{"formula": "SiGa", "sg": "Fm-3m", "xc": "PET-OMAD-S (machine-learned potential)", "formation energy from the elements [eV/atom]": 0.24}
{"formula": "La2PbSnS6", "sg": "P21/c", "xc": "DFT (PBEsol)", "formation energy from the elements [eV/atom]": -1.24}
{"formula": "Al8Te3Se3S2", "sg": "Pm", "xc": "PBE+D3(BJ)", "formation energy from the elements [eV/atom]": -0.55}
{"formula": "NiPt", "sg": "R-3m", "xc": "MACE-MPA-0 (machine-learned potential)", "formation energy from the elements [eV/atom]": 0.00, "lab value": "NiPt (P4/mmm): formation enthalpy -19 kJ/mol, or -0.096 eV/atom (298 K, calorimetry)"}
{"formula": "ZnPTe3", "sg": "R-3", "xc": "rev-vdW-DF2", "formation energy from the elements [eV/atom]": -0.02}
{"formula": "Ti3SSe5", "sg": "P3m1", "xc": "DFT-LDA", "remark": "doubtful: it includes the strain energy of another functional's geometry", "formation energy from the elements [eV/atom]": -1.21}
{"formula": "Ga3Al3PSb5", "sg": "P3m1", "xc": "DFT (PBE)", "formation energy from the elements [eV/atom]": -0.20}
{"formula": "HfZr2TiO8", "sg": "P-42m", "xc": "DFT (PBEsol)", "formation energy from the elements [eV/atom]": -3.42}